First-principles data

rucklidgeite (PbBi2Te4) in R-3m | hybrid DFT (HSE06) | calculated minimum direct band gap: 0.81 eV
CdGaNO in #29 | hybrid DFT (HSE06) | calculated minimum direct band gap: 1.69 eV
Ge2SeS in Pmc21 | hybrid DFT (HSE06) | calculated minimum direct band gap: 1.62 eV [experimental value: Ge2SeS (alloy, Pnma): smallest direct gap = 1.38 eV (polarised absorption and photoreflectance)]
Ca2O4Sn in #55 | hybrid DFT (HSE06) | calculated minimum direct band gap: 4.56 eV | bandgap calculated with spin–orbit coupling (SOC): 4.49 eV [experimental value: band gap = 5.05 eV]
AlGeTe3 in #162 | hybrid DFT (HSE06) | calculated minimum direct band gap: 1.81 eV | bandgap calculated with spin–orbit coupling (SOC): 1.44 eV
AuI4Rb2 in #55 | hybrid DFT (HSE06) | calculated minimum direct band gap: 0.75 eV
arsenopyrite-type P2Rh in #14 | hybrid DFT (HSE06) | calculated minimum direct band gap: 1.16 eV
Bi2Te3 in R-3m | HSE06+D3 | calculated minimum direct band gap: 0.63 eV | mass density: 8.21 g/cm3 | energy relative to the most stable decomposition products: -59 meV atom⁻¹ [experimental value: smallest direct gap = 0.18 eV, density = 7.74 g/cm³ (tellurobismuthite)]
Sr2MnMoO6 in I4/mmm | hybrid DFT (HSE06) | calculated minimum direct band gap: 1.13 eV
BI3 in #176 | hybrid DFT (HSE06) | calculated minimum direct band gap: 3.69 eV
CaP2 in #98 | hybrid DFT (HSE06) | calculated minimum direct band gap: 0.98 eV
CdMgTe2 in #115 | hybrid DFT (HSE06) | calculated minimum direct band gap: 2.37 eV | bandgap calculated with spin–orbit coupling (SOC): 2.08 eV
orthorhombic LaInO3 in Pnma | hybrid DFT (HSE06) | calculated minimum direct band gap: 4.34 eV | mass density: 7.16 g/cm3 | energy relative to the most stable decomposition products: -15 meV atom⁻¹
BaC4O4 in I4/mcm | hybrid DFT (HSE06) | calculated minimum direct band gap: 4.26 eV | bandgap calculated with spin–orbit coupling (SOC): 4.15 eV
Ba2HfO4 in #139 | hybrid DFT (HSE06) | calculated minimum direct band gap: 5.07 eV | mass density: 7.36 g/cm3 | energy relative to the most stable decomposition products: -11 meV atom⁻¹
tetragonal perovskite O3SnTi | hybrid DFT (HSE06) | calculated minimum direct band gap: 3.34 eV | bandgap calculated with spin–orbit coupling (SOC): 2.32 eV | mass density: 5.28 g/cm3 | energy relative to the most stable decomposition products: 106 meV atom⁻¹ [experimental value: O3SnTi (R-3): band gap = 1.82 eV (powder, diffuse reflectance)]
Bi2Sn2S5 in Pnma | hybrid DFT (HSE06) | calculated minimum direct band gap: 1.32 eV
Cd4Se3Te in #215 | hybrid DFT (HSE06) | calculated minimum direct band gap: 1.40 eV
Ca3MgSe4 in #123 | HSEsol | calculated minimum direct band gap: 2.83 eV | bandgap calculated with spin–orbit coupling (SOC): 2.68 eV | mass density: 3.95 g/cm3 | energy relative to the most stable decomposition products: 33 meV atom⁻¹
CdCu2SiTe4 in #121 | B3LYP | calculated minimum direct band gap: 1.36 eV | bandgap calculated with spin–orbit coupling (SOC): 1.14 eV | mass density: 5.41 g/cm3 | energy relative to the most stable decomposition products: -10 meV atom⁻¹ [experimental value: density = 5.86 g/cm³ (stannite, 300 K, X-ray)]
GaNaTe4Zn2 in #121 | hybrid DFT (HSE06) | calculated minimum direct band gap: 1.92 eV
YCu3Se3 in R-3 | hybrid DFT (HSE06) | calculated minimum direct band gap: 2.06 eV | bandgap calculated with spin–orbit coupling (SOC): 1.86 eV [experimental value: YCu3Se3 (trigonal, P-3): band gap = 0.88 eV (thermal gap from conductivity)]
AuIn3O6 in #12 | hybrid DFT (HSE06) | calculated minimum direct band gap: 2.66 eV | bandgap calculated with spin–orbit coupling (SOC): 2.43 eV | mass density: 8.23 g/cm3 | energy relative to the most stable decomposition products: 19 meV atom⁻¹
O6Sc3Y in #11 | hybrid DFT (HSE06) | calculated minimum direct band gap: 4.27 eV | bandgap calculated with spin–orbit coupling (SOC): 4.27 eV
Al4BaO7 in #15 | hybrid DFT (HSE06) | calculated minimum direct band gap: 5.41 eV | bandgap calculated with spin–orbit coupling (SOC): 5.41 eV
AlCa2FeO5 in #46 | r²SCAN+U | calculated minimum direct band gap: 2.32 eV
FeHo3O6 in #148 | hybrid DFT (HSE06) (remark: 4f levels left out) | calculated minimum direct band gap: 3.93 eV | bandgap calculated with spin–orbit coupling (SOC): 3.92 eV
Ruddlesden–Popper Ba3O7Zr2 | hybrid DFT (HSE06) | calculated minimum direct band gap: 4.85 eV
In7Te10 in #155 | hybrid DFT (HSE06) | calculated minimum direct band gap: 1.74 eV | bandgap calculated with spin–orbit coupling (SOC): 1.59 eV
BaNb2O6 in #20 | r²SCANh | calculated minimum direct band gap: 4.38 eV | bandgap calculated with spin–orbit coupling (SOC): 4.32 eV | mass density: 5.64 g/cm3 | energy relative to the most stable decomposition products: 7 meV atom⁻¹ [experimental value: band gap = 3.77 eV (powder, diffuse reflectance), band gap = 3.84 eV (powder, diffuse reflectance); BaNb2O6 (orthorhombic): density = 5.44 g/cm³ (298 K)]
PtSiSb in Pbca | hybrid DFT (HSE06) | calculated minimum direct band gap: 0.59 eV
Cu3TaTe2Se2 in Cmm2 | hybrid DFT (HSE06) | calculated minimum direct band gap: 2.37 eV